First-principles data

Within TASK, O3-type NaCoO2 is found to have a computed energy gap of 1.78 eV. monoclinic Cu4SiCO6 (space group No. 5) was studied in HSE03, where its computed energy gap equals 2.77 eV. Within r2SCAN, orthorhombic ZrS2 (space group No. 29) is found to have a computed energy gap of 1.26 eV. Experimentally, ZrS2 (phase not stated) has a band gap of 1.68 eV (single crystal, 298 K, indirect, E perpendicular to c, optical transmission). Within HSE06, chalcopyrite CuGaSe2 is found to have a computed energy gap of 1.31 eV. Experimentally, it has a band gap of 1.6 eV. Within HSE06@PBE, orthorhombic Cd2SeSO8 (space group No. 38) (+1.6% biaxial (001) strain at constant perpendicular cell length) is found to have a computed energy gap of 3.79 eV. Within HSE06@PBE, trigonal Y2InN3 (space group No. 164) (+2% axial strain in the [0001] direction) is found to have a computed energy gap of 1.63 eV. Ba2LaCu3O6 (space group P4/mmm) (on the lattice of Ba2LaAg3O6) was studied in PBEsol, where its computed energy gap equals 0.00 eV. Within r2SCAN, tetragonal TiMoCoAl5 (space group No. 123) (+0.5% axial strain in the [100] direction) is found to have a computed energy gap of 0.00 eV. rhombohedral SrAl2HfO6 (space group No. 155) was studied in HSE06@PBE, where its computed energy gap equals 5.49 eV. Within PBEsol, trigonal In2AlAs3 (space group No. 156) is found to have a computed energy gap of 0.17 eV. Within LDA, orthorhombic PbGeO2 (space group No. 36) is found to have a computed energy gap of 1.50 eV. Within GW (G0W0@PBEsol), rhombohedral MgZnGe2O6 (space group No. 146) is found to have a computed energy gap of 5.42 eV. xanthoconite (Ag3AsS3) was studied in HSE06@PBE, where its computed energy gap equals 2.66 eV. When Ag3AsS3 (R3c) is measured, the band gap is 2.0 eV (approximate). Within PBEsol, tetragonal AlBiO4 (space group No. 113) (remark: doubtful) is found to have a computed energy gap of 0.63 eV. Within HSE06, monoclinic HfTiO4 (space group No. 7) (-2.4% (001) biaxial strain) is found to have a computed energy gap of 4.74 eV. When HfTiO4 (orthorhombic, Pbcn) is measured, the optical gap is 3.42 eV (nanostructure, nanocrystalline sputtered film, allowed indirect transition, optical transmission). Within r²SCAN+D3(BJ), trigonal CdZnTe2 (space group No. 156) is found to have a computed energy gap of 1.31 eV. 2H delafossite CuInO2 (-1% (0001) biaxial strain) was studied in HSEsol, where its computed energy gap equals 1.71 eV. orthorhombic SnSi2Ge3 (space group No. 44) (-1% axial strain in the [010] direction) was studied in HSE06, where its computed energy gap equals 0.88 eV. Ba2ZrSnO6 (space group P4/mmm) was studied in LDA, where its computed energy gap equals 2.65 eV. Measurements on BaZr0.5Sn0.5O3 (alloy, Pm-3m) find a band gap of 4.2 eV (UV-vis diffuse reflectance at room temperature). Within PBE, Gd2EuO3 (space group Imm2) is found to have a computed energy gap of 0.00 eV. ScGaN2 (space group Pmmn) was studied in PBE, where its computed energy gap equals 1.49 eV. Within HSE06+D3(BJ)-ATM, pyrite-type PtP2 (space group Pa-3) is found to have a computed energy gap of 1.81 eV. trigonal ZrSn4S8Se2 (space group No. 156) (+1.5% (0001) biaxial strain) was studied in PBE+D3(BJ), where its computed energy gap equals 0.71 eV. orthorhombic In2AlN3 (space group No. 36) (under 10 GPa) was studied in HSE06@PBE, where its computed energy gap equals 1.72 eV. orthorhombic LiFePO4 (space group No. 43) (in the ferromagnetic phase) was studied in HSEsol, where its computed energy gap equals 3.63 eV. Ba2ZrTiO6 (space group P4/mmm) was studied in LDA, where its computed energy gap equals 2.15 eV. As measured, Ba2ZrTiO6 (alloy, Pm-3m) has a band gap of 3.3 eV (diffuse reflectance). Within rev-vdW-DF2, rhombohedral TiSiCSn (space group No. 160) is found to have a computed energy gap of 0.00 eV. rhombohedral YSc2In2N5 (space group No. 160) (+0.8% (0001) biaxial strain) was studied in LDA, where its computed energy gap equals 0.67 eV. Within r2SCAN, MgFe3Se4 (space group P-4m2) (spins alternating (110) planes) (remark: doubtful: so small a gap may close between the k-points) is found to have a computed energy gap of 0.05 eV. rhombohedral Cd3InAlO6 (space group No. 160) was studied in PBE (remark: doubtful: the gap is so narrow that the bands may be crossed or inverted), where its computed energy gap equals 0.09 eV. InGaNSb (space group P3m1) (-2% biaxial strain in the (0001) plane) was studied in LAK, where its computed energy gap equals 0.00 eV. cubic Mg3CdS4 (space group No. 215) (-4.5% biaxial (111) strain at constant perpendicular cell length) was studied in PBE0@PBE, where its computed energy gap equals 4.71 eV.